Calculated properties

| formula | space group | method | remark | result | experiment |
|---|---|---|---|---|---|
| PbAl2Si2O8 | C2/c | HSE06 | - | calculated direct gap Eg^dir 5.97 eV; calculated energy gap including spin-orbit interaction 5.41 eV; calculated spin-orbit-corrected direct band-gap energy 5.42 eV | - |
| monoclinic UCrCsO6 | P21/c, #14 | HSE06 | - | calculated direct gap Eg^dir 3.50 eV; calculated energy gap including spin-orbit interaction 3.32 eV | - |
| astrakhanite-type Na2Cd(SO4)2·4H2O | - | r2SCAN | - | calculated direct gap Eg^dir 5.18 eV | - |
| CuInZrS3 | P21/m | HSE06 | - | calculated direct gap Eg^dir 1.09 eV; calculated energy gap including spin-orbit interaction 1.04 eV | - |
| monoclinic PuCa2TlCl8 | P2/m, #10 | HSE06 | - | calculated direct gap Eg^dir 3.25 eV | - |
| Tl3CuBr9 | Cc | r²SCAN+U+rVV10 | - | calculated direct gap Eg^dir 0.75 eV; calculated energy gap including spin-orbit interaction 0.71 eV | - |
| orthorhombic C5H7O2Tl | Iba2, #45 | HSE06 | - | calculated direct gap Eg^dir 4.01 eV; calculated energy gap including spin-orbit interaction 3.89 eV; calculated spin-orbit-corrected direct band-gap energy 3.98 eV | - |
| CuAuSeS3 | P21/m | r2SCAN | - | calculated direct gap Eg^dir 1.05 eV; calculated energy gap including spin-orbit interaction 0.48 eV | - |
| triclinic C12H22N2O2S2 | P-1, #2 | HSE06 | - | calculated direct gap Eg^dir 5.43 eV; calculated energy gap including spin-orbit interaction 5.40 eV | - |
| orthorhombic PbTlI2Br | Cmcm, #63 | HSE06 | - | calculated direct gap Eg^dir 3.03 eV; calculated energy gap including spin-orbit interaction 2.12 eV; calculated spin-orbit-corrected direct band-gap energy 2.12 eV | - |
| ZnMnTe2 | R3m | r²SCAN+rVV10 | - | calculated direct gap Eg^dir 1.73 eV; calculated energy gap including spin-orbit interaction 1.59 eV | ZnMnTe2 (alloy, F-43m): optical gap 2.0 eV (UV-vis-NIR absorption edge) |
| triclinic AlKH4P4O14 | P-1, #2 | HSE06 | - | calculated direct gap Eg^dir 7.93 eV; calculated energy gap including spin-orbit interaction 7.82 eV | - |
| tetragonal CoF3 | P4/mbm, #127 | HSE06 | - | calculated direct gap Eg^dir 4.18 eV | - |
| orthorhombic WCrO4 | Cmmm, #65 | GW (G₀W₀@HSE06) | - | calculated direct gap Eg^dir 2.06 eV; magnitude of the valence-band-edge exchange splitting 2.52 eV; energy separation between the spin-up and spin-down conduction band minima 0.65 eV; quasiparticle weight at the valence band maximum 0.78; quasi-particle pole strength at the conduction band bottom 0.78 | - |
| PbUV2O9 | P21/c | HSE06 | - | calculated direct gap Eg^dir 3.95 eV; calculated energy gap including spin-orbit interaction 3.71 eV; calculated spin-orbit-corrected direct band-gap energy 3.72 eV | - |
| Li4PN3 | Cc | HSE06 | - | calculated direct gap Eg^dir 4.06 eV; calculated energy gap including spin-orbit interaction 3.47 eV | - |
| hexagonal Zn3YN3 | P63/mmc, #194 | HSE06 | - | calculated direct gap Eg^dir 1.85 eV; calculated energy gap including spin-orbit interaction 1.83 eV | - |
| triclinic CuPbTl2F6 | P-1, #2 | HSE06 | - | calculated direct gap Eg^dir 4.13 eV; calculated energy gap including spin-orbit interaction 4.08 eV | - |
| tetragonal NH4AlF4 | P42/mbc, #135 | HSE06 | - | calculated direct gap Eg^dir 9.45 eV; calculated energy gap including spin-orbit interaction 9.44 eV | - |
| tetragonal PuTl2F6 | P42/mnm, #136 | HSE06 | - | calculated direct gap Eg^dir 3.35 eV | - |
| rhombohedral NdLaN2 | R-3m, #166 | HSE06 | 4f levels left out | calculated direct gap Eg^dir 0.77 eV | - |
| triclinic AlPSeS3 | P1, #1 | r2SCAN | - | calculated direct gap Eg^dir 2.53 eV | - |
| KNa2GdBr6 | R3 | HSE06 | - | calculated direct gap Eg^dir 5.55 eV | - |
| monoclinic PuMgNa2Te4 | P2/m, #10 | HSE06 | - | calculated direct gap Eg^dir 0.39 eV | - |
| monoclinic USr2K3Se6 | C2/m, #12 | HSE06 | - | calculated direct gap Eg^dir 2.35 eV | - |
| monoclinic ordered Sr0.2Ca0.8O | C2/m, #12 | r2SCAN | - | calculated direct gap Eg^dir 4.36 eV | - |
| monoclinic Tc2CuTlO8 | C2/m, #12 | HSE06 | - | calculated direct gap Eg^dir 1.38 eV; calculated energy gap including spin-orbit interaction 1.36 eV; calculated spin-orbit-corrected direct band-gap energy 1.36 eV | - |
| hexagonal PtK2O3 | P63/mcm, #193 | HSE06 | - | calculated direct gap Eg^dir 3.77 eV; calculated energy gap including spin-orbit interaction 3.52 eV; calculated spin-orbit-corrected direct band-gap energy 3.56 eV | - |
| RuBrCl3 | C2/m | HSE06 | - | calculated direct gap Eg^dir 1.98 eV | - |
| triclinic C20H14O10Zn | P-1, #2 | r²SCAN+rVV10 | - | calculated direct gap Eg^dir 2.71 eV | - |
| hexagonal PuLaCl6 | P-6, #174 | r²SCAN+U | - | calculated direct gap Eg^dir 1.79 eV; calculated energy gap including spin-orbit interaction 1.55 eV | - |
| monoclinic ordered PbZr0.5Ti0.5O3 | Pm, #6 | HSE06 | - | calculated direct gap Eg^dir 3.50 eV; calculated energy gap including spin-orbit interaction 3.23 eV; calculated spin-orbit-corrected direct band-gap energy 3.23 eV | - |